Task: estimate the DFT (r2SCAN) result for Mg3Pt2In2 (R-3m) (in the Mg3Ni2In2 lattice).
Answer: mean NN distance 2.640 Å and average distance from the Pt site to its 11 nearest neighbors 2.832 Å

Task: estimate the r2SCANh result for B1 aluminum nitride (+1.5% [001] uniaxial strain).
Answer: computed minimum direct band gap 7.206 eV
Experiment gives AlN (F-43m) a smallest direct gap of 5.93 eV (film, spectroscopic ellipsometry).

Q: What does MACE-MPA-0 (machine-learned potential) give for V8Ta (I4/mmm) (+1.5% biaxial strain in the (001) plane, other dimensions held)?
A: The strain energy is 7.140 meV atom⁻¹ and the ⟨σ∥⟩ (tension positive) is 5.299 GPa.

Task: estimate the DFT (r2SCAN) result for Co4CuAl3 (R-3m) (in the Rh4CuAl3 lattice).
Answer: density of states within about 0.2 eV of the Fermi energy 0.643 states/eV per atom

Q: What does WC give for CrInF6 (R-3)?
A: The net magnetic moment μ is 0.4 μB per atom.

Q: What does DFT-PBEsol give for Mg2ScN (R-3m) (remark: without LO-TO splitting)?
A: The top zone-centre optical mode is 487 cm^-1.

Task: estimate the rVV10 result for Sn2ZrSSe5 (P3m1).
Answer: formation energy per atom -0.7 eV/atom

Q: What does DFT-PBEsol give for SrCuSCl (P4/nmm)?
A: The formation energy per atom is -1.4 eV/atom.

Task: estimate the PET-MAD-S 1.6 (machine-learned potential) result for In3Ga3P5As (P3m1) (+2% [1-100] uniaxial strain).
Answer: volume 24 Å^3/atom

Q: What does PET-OMat-S (machine-learned potential) give for Pd5AuBi4 (Immm) (at 6 GPa)?
A: The volume is 21 Å^3/atom.

Q: What does hybrid DFT (HSE06) give for PdPtFe6 (P-6m2)?
A: The density of states within about 0.2 eV of the Fermi energy is 0.418 states/eV per atom, the degree of spin polarisation around EF is -58.88 % and the largest local magnetic moment (spin contribution) is 3.297 μ_B.

Task: estimate the HSE06+D3(BJ) result for C10H8N3O6V (C2).
Answer: computed energy gap 4.1 eV

Q: What does rVV10 give for InSbTe2 (R3m)?
A: The density of states within about 0.2 eV of the Fermi energy is 0.041 states/eV per atom.

Task: estimate the vdW-DF-cx result for MgAgHg2Te4 (Ama2) (remark: doubtful: it includes the strain energy of another functional's geometry).
Answer: formation energy per atom -0.2 eV/atom

Task: estimate the DFT (r2SCAN) result for HfIrGa5 (P4/mmm).
Answer: formation energy per atom -0.4 eV/atom

Q: What does MS2 give for Ga3AlP2As2 (Fmm2) (+1.5% biaxial strain in the (100) plane)?
A: The strain energy is 5.262 meV atom⁻¹ and the ⟨σ∥⟩ (tension positive) is 2.560 GPa.

Q: What does hybrid DFT (HSE06) give for ordered Ba0.5Sr0.5Ca2PBi (P4mm) (P4mm ordering, 0% unlike pairs)?
A: The relative energy E_rel (reference: I4mm ordering) is -2.795 meV atom⁻¹.

Q: What does HSE06+D3(BJ) give for InSiTe3 (C2/m)?
A: The computed energy gap is 1.1 eV.

Q: What does DFT-PBEsol give for MgPb3S4 (C2/m) ((001) in-plane biaxial strain of +1%)?
A: The reciprocal of the direction-averaged inverse hole effective mass is 0.222 mₑ, the strain energy is 1.504 meV atom⁻¹ and the ⟨σ∥⟩ (tension positive) is 1.053 GPa.

Q: What does r2SCANh give for SC16 gallium(III) arsenide (Pa-3) ((001) in-plane biaxial strain of +0.8%)?
A: The strain energy is 1.266 meV atom⁻¹ and the ⟨σ∥⟩ (tension positive) is 1.167 GPa.

Q: What does MS-PBEl give for CdI2-type vanadium ditelluride (FM spin arrangement)?
A: The density of states within about 0.4 eV of the Fermi energy is 0.612 states/eV per atom, the degree of spin polarisation around EF is 62.98 % and the largest local magnetic moment (spin contribution) is 1.512 μ_B.

Task: estimate the optB88-vdW+SOC result for Mg2Ir3Ga (R-3m).
Answer: density of states within about 0.2 eV of the Fermi energy 0.859 states/eV per atom

Task: estimate the rSCAN result for MgGa2SnO6 (R3).
Answer: average electron effective mass 0.27 mₑ

Q: What does MS1 give for Ti3Ni2Ga3 (P-62m) (in the Ti3Ru2Ga3 lattice)?
A: The density of states within about 0.2 eV of the Fermi energy is 0.817 states/eV per atom.

Q: What does MACE-MPA-0 (machine-learned potential) give for Sc4SiO8 (C2/m)?
A: The volume is 12 Å^3/atom.

Q: What does DFT-PBEsol give for CdAsP (C2) (on the lattice of CdSbP) (remark: doubtful: the gap is so narrow that the bands may be inverted)?
A: The average electron effective mass is 0.12 mₑ.

Q: What does DFT (LDA) give for MnGeSe4 (C2/m) (no spin)?
A: The density of states within about 0.4 eV of the Fermi energy is 1.017 states/eV per atom.

Q: What does DFT-PBEsol give for Mg4WTe3O16 (C2)?
A: The volume is 11 Å^3/atom.

Task: estimate the hybrid DFT (HSE06) result for Ba2RhAu (R3m).
Answer: density of states within about 0.2 eV of the Fermi energy 0.509 states/eV per atom

Q: What does hybrid DFT (HSE06) give for NbPSe (P4/nmm)?
A: The computed energy gap is 0.0 eV.

Task: estimate the hybrid DFT (HSE06) result for Y3Sc3Al2N8 (R3m) (+1.5% [1-100] uniaxial strain).
Answer: computed energy gap 1.1 eV

Task: estimate the MACE-MPA-0 (machine-learned potential) result for Sr2RuSe4 (I4/mmm).
Answer: volume 27 Å^3/atom